Computed values

As measured, InSe (layered, R3m) has an electron affinity of 4.45 eV (few layers). r2SCAN+rVV10 predicts that a freestanding sheet of β-InSe (2-layer stack) has an electron affinity (EA) of 4.46 eV.
PBE+D3(BJ) gives a sheet of In3GaTeSe3 (Cm) (2 layers) (remark: doubtful) an electron affinity (EA) of 4.61 eV.